First-principles data

formula; symmetry; system; method; computed band gap [eV]; experimental value
MoAsI; P-6m2; -; LDA (VWN); 0.00; -
hcp Ru; P63/mmc; -0.8% biaxial strain in the (10-10) plane; rSCAN; 0.00; unstrained Ru (P63/mmc): band gap 0 eV (a metal, no gap)
AlRu; R-3m; -; DFT-r2SCAN; 0.00; AlRu (Pm-3m): band gap 0 eV (metallic, no gap)
tungsten semicarbide; P-31m; (0001) biaxial strain, ε∥ = +3%, ε⊥ = 0; DFT (LDA); 0.00; unstrained W2C (orthorhombic, Pbcn): band gap 0 eV (metallic, no gap)
SnSiGe2; Pm; -; DFT-PBEsol; 0.00; -
Ge2STe; Cm; -2.25% biaxial strain in the (100) plane, other dimensions held; PW91; 0.48; -
HfZr3C4; P4/mmm; biaxial ε∥ = +1%, (001) plane; DFT-PBE; 0.00; -
CaSnZr2O6; P4/mmm; -; DFT-r2SCAN; 3.09; -
Ga5AlP6; Cm; -; GW (G0W0 from PBE); 2.12; -
RbO3Cl; P21/m; -; HSE06@PBE; 7.22; -
Pt5Ni3; Cmm2; -; WC; 0.00; -
Tl2MoO6; P-31m; -; HSE06@PBE; 2.47; -
WMo3S3Se5; P3m1; biaxial ε∥ = -3%, (0001) plane; PBE+D3(BJ); 0.73; -
B2NP; R3m; biaxial ε∥ = -2%, (0001) plane; B3LYP; 1.52; -
rutile (titania); -; strained +2.25% in shear between [100] and [001]; GFN1-xTB (tight binding); 1.48; unstrained TiO2 (rutile, P42/mnm): band gap 3.0 eV (direct)
hafnium titanate; I-4m2; -; DFT (LDA); 2.23; HfTiO4 (orthorhombic, Pbcn): optical gap 3.42 eV (film, annealed, indirect allowed transition, XPS Hf:Ti 0.38:0.62, optical absorption)